Calculated properties

Q: What does optPBE-vdW give for AlB2-type CrB2 (space group P6/mmm)?
A: The density of states within about 0.4 eV of the Fermi level is 0.701 states/eV per atom, the spin polarisation near the Fermi level is 40.44 % and the largest spin moment on one atom is 1.178 μB.
Measurements on it find an ordered moment of 0.5 μB (hexagonal C32 (AlB2-type), single crystal, for Cr, neutron scattering).

Task: estimate the HISS result for Y3BiTe2 (space group C2/m).
Answer: density of states within about 0.4 eV of the Fermi level 0.411 states/eV per atom

Q: What does TM give for C1 S2 V2 (space group P-3m1)?
A: The density of states within about 0.4 eV of the Fermi level is 0.355 states/eV per atom.

Task: estimate the PBEsol result for iron-site ruthenium in Al8 Fe4 Sc1 (space group I4/mmm) (substituted fraction x = 1/8).
Answer: density of states within about 0.4 eV of the Fermi level 0.570 states/eV per atom, spin polarisation near the Fermi level -19.08 %, net spin moment of the cell 9.15 μB and largest spin moment on one atom 1.494 μB

Task: estimate the HSE06 result for Mg substituting for Nb (12-fold site) in Nb3B2 (space group P4/mbm) (1 in 18).
Answer: density of states within about 0.4 eV of the Fermi level 0.260 states/eV per atom

Task: estimate the rev-vdW-DF2 result for C1 Sn3 (space group Pmmn).
Answer: density of states within about 0.4 eV of the Fermi level 0.368 states/eV per atom

Q: What does rMGGAC give for In5 S7 (space group C2/m)?
A: The density of states within about 0.4 eV of the Fermi level is 0.177 states/eV per atom.

Q: What does r²SCAN give for a neutral tantalum-site vacancy in La1 Sn6 Ta6 (space group P6/mmm) (26 atoms/cell)?
A: The density of states within about 0.4 eV of the Fermi level is 0.461 states/eV per atom.

Task: estimate the PBEsol result for Te substituting for Sb in Ca2Au2PSb (space group P3m1) (1 in 9) (remark: doubtful).
Answer: density of states within about 0.4 eV of the Fermi level 0.292 states/eV per atom

Task: estimate the BEEF-vdW result for α-Sr<sub>2</sub>VO<sub>4</sub>.
Answer: density of states within about 0.4 eV of the Fermi level 0.292 states/eV per atom, spin polarisation near the Fermi level 78.76 % and largest spin moment on one atom 0.805 μB

Task: estimate the PBEsol result for Hg substituting for Ag (site 2 of 3) in Ni2AgIn (space group P-6m2) (1 in 9).
Answer: density of states within about 0.4 eV of the Fermi level 0.944 states/eV per atom

Task: estimate the HSE12s+SOC result for Bi2 Hf1 (space group P4/nmm) (remark: doubtful).
Answer: density of states within about 0.4 eV of the Fermi level 0.319 states/eV per atom